With LDA, we obtain for ZnLuAlSe4 in I-4 (at 4 GPa) a cell volume per atom of 20.7 Å^3/atom. With SevenNet-0 (machine-learned potential), we obtain for ordered K₀.₇₅Na₀.₂₅NbO₃ in #229 a cell volume per atom of 13.2 Å^3/atom. Calculations on Ag9Li in Pmmm with PET-MAD-S 1.6 (machine-learned potential) yield a cell volume per atom of 17.2 Å^3/atom. Calculations on Ga₂Rh₄CrAl in #123 (6 GPa) with MACE-MPA-0 (machine-learned potential) yield a cell volume per atom of 13.5 Å^3/atom. Calculations on Cd3S2Te in Cm with Stillinger-Weber (force field) yield a cell volume per atom of 27.6 Å^3/atom. Calculations on Ga₇NP₆ in #119 with PBEsol yield a cell volume per atom of 18.6 Å^3/atom. With r²SCAN, we obtain for La2NiGa10 in I4/mmm a cell volume per atom of 18.9 Å^3/atom. With vdW-DF2, we obtain for BaRhO3 in P63/mmc a cell volume per atom of 15.8 Å^3/atom. With HSE06, we obtain for NbRb₃O₄ in #121 (ε_biax = +4.5% in the (100) plane) a cell volume per atom of 25.4 Å^3/atom. Calculations on ordered Cd₀.₈Zn₀.₂Se₀.₆S₀.₂Te₀.₂ in #5 (C2 chemical order, 40% hetero-pairs) with SevenNet-l3i5 (machine-learned potential) yield a cell volume per atom of 28.9 Å^3/atom. With r²SCAN, we obtain for GaAgSO in #7 (P1 chemical order, 50% hetero-pairs) a cell volume per atom of 17.2 Å^3/atom. With EAM (force field), we obtain for Fe2Mo in P63/mmc (+0.75% biaxial strain in the (11-20) plane) a cell volume per atom of 13.3 Å^3/atom. Calculations on Bi₂Ge₂O₇ in #227 (under uniaxial strain of -1.2% in the [001] direction) with r²SCAN yield a cell volume per atom of 11.9 Å^3/atom. Calculations on Cu₂AuAsSe₄ in #111 with AM05 yield a cell volume per atom of 20.0 Å^3/atom. With HSE06, we obtain for Pd₂LiSb in #225 a cell volume per atom of 15.6 Å^3/atom. Calculations on SiSe₂ in #164 with rev-vdW-DF2 yield a cell volume per atom of 21.7 Å^3/atom. When SiSe2 (Ibam) is measured, the volume is 28.28 Å³/atom (diffraction). Calculations on HfTaW2C4 in C2/m (+0.8% biaxial strain in the (001) plane) with PET-OMat-S (machine-learned potential) yield a cell volume per atom of 11.3 Å^3/atom. Calculations on Ga6AlPSb6 in Imm2 with r2SCAN+rVV10 yield a cell volume per atom of 27.2 Å^3/atom. Calculations on In₇PN₄Sb₂ in #160 with HSE06 yield a cell volume per atom of 21.2 Å^3/atom. Calculations on C18H12CuS12 in P-1 with HSE06+D3(BJ) yield a cell volume per atom of 12.2 Å^3/atom. In experiments on C18H12CuS12 (P-1), the volume is 12.90 Å³/atom (293 K, diffraction). With PBEsol, we obtain for Ni4PtAl5 in P4/mmm a cell volume per atom of 12.3 Å^3/atom. With optPBE-vdW, we obtain for HgF in #139 a cell volume per atom of 19.8 Å^3/atom. As measured, HgF (I4/mmm) has a volume of 18.25 Å³/atom (diffraction). With r²SCAN, we obtain for SnHgAgCuTe₄ in #82 (ε_biax = +0.75% in the (001) plane) a cell volume per atom of 32.3 Å^3/atom. With BLYP, we obtain for Ca2Au5Al2 in P4/mmm (-0.5% biaxial strain in the (100) plane) a cell volume per atom of 22.4 Å^3/atom.